First-principles data

r2SCAN run on Mg2GaSbO6 (space group R3) finished: volume = 10 Å³ per atom
r2SCAN run on Sr3O(CO4) (space group Pnma) finished: volume = 14 Å³ per atom
r2SCAN+rVV10 run on ThOI2 (space group C2/m, no. 12) finished: volume = 34 Å³ per atom
PBE run on LiYSn (space group F-43m, no. 216) finished: volume = 24 Å³ per atom
r2SCAN run on tetracalcium trialuminate (space group I-43m, no. 217) finished: volume = 15 Å³ per atom [observed: volume = 15.12 Å³/atom (diffraction)]
r2SCAN run on LaPd (space group Fm-3m, no. 225), spin polarisation off finished: volume = 27 Å³ per atom
optB86b-vdW run on tungsten diselenide (space group P-62c, no. 190) finished: volume = 22 Å³ per atom [observed: WSe2 (P63/mmc): volume = 20.15 Å³/atom (diffraction)]
r2SCAN run on LaGa2 (space group I4_1/amd, no. 141) finished: volume = 24 Å³ per atom [observed: LaGa2 (P6/mmm): volume = 23.71 Å³/atom (diffraction)]
r2SCAN+rVV10 run on manganese(II) chloride (space group P-3m1, no. 164) finished: volume = 22 Å³ per atom
PBE run on Y2Hf4Mo9Re3 (space group P-3m1) finished: volume = 18 Å³ per atom
r2SCAN run on hexagonal beryllium nitride finished: volume = 7 Å³ per atom [observed: Be3N2 (Ia-3): volume = 6.75 Å³/atom (diffraction)]
HSE06+D3 run on NbBrCl (space group P-1) finished: volume = 21 Å³ per atom
r2SCAN+rVV10 run on Cd4SiSe6 (space group Cc, no. 9) finished: volume = 26 Å³ per atom [observed: volume = 25.83 Å³/atom (diffraction)]
r2SCAN run on SrNi2 (space group Fd-3m, no. 227) finished: volume = 17 Å³ per atom
r2SCAN+rVV10 run on YPdPo (space group F-43m) finished: volume = 26 Å³ per atom
r2SCAN run on PdAc2O4 (space group I4/mmm, no. 139) finished: volume = 16 Å³ per atom
r2SCAN run on LiNiF4 (space group C2/m, no. 12) finished: volume = 10 Å³ per atom
r2SCAN run on sodium tetrafluoroaluminate (space group Cmcm, no. 63) finished: volume = 12 Å³ per atom [observed: volume = 11.86 Å³/atom (293 K, diffraction)]
r2SCAN+rVV10 run on Li3LuBr6 (space group C2) finished: volume = 25 Å³ per atom
r2SCAN run on monazite-type praseodymium phosphate finished: volume = 13 Å³ per atom [observed: volume = 12.30 Å³/atom (diffraction)]
r2SCAN+rVV10 run on ZrGeTe (space group I4/mmm, no. 139) finished: volume = 22 Å³ per atom [observed: ZrGeTe (P4/nmm): volume = 21.42 Å³/atom (diffraction)]
r2SCAN+rVV10 run on tantalum arsenide (space group P-6m2, no. 187) finished: volume = 17 Å³ per atom
r2SCAN+rVV10 run on Li4Sc5Po6Te4 (space group P-3m1, no. 164) finished: volume = 28 Å³ per atom
r2SCAN+rVV10 run on CaAl4O7 (space group C2/c) finished: volume = 12 Å³ per atom [observed: volume = 12.43 Å³/atom (diffraction)]